GGA-PBEsol predicts that a (10-10)-oriented surface of trigonal CoNi2Al3 in P-3m1 (d_slab = 17.5 Å) has an electronic DOS in a window of about ±0.2 eV centered on the Fermi energy of 0.642 states/eV per atom. GGA-PBEsol gives orthorhombic Sr2PdO3 in Immm an atomic volume of 14.8 Å^3/atom. Experimentally, Sr2PdO3 (Immm) has a volume of 15.10 Å³/atom (diffraction). HSE06@PBE gives InSbGaAl2As5 in Cm a calculated VBM–CBM gap of 0.71 eV. GGA-PBEsol predicts that a (11-20)-oriented surface of rhombohedral YInAl2N4 in R3m (d_slab = 4.7 Å) has an average nearest-neighbor distance ⟨dNN⟩ of 1.926 Å, a film thickness measured between the outermost atomic centers of 4.324 Å and a shortest interatomic contact of 1.790 Å.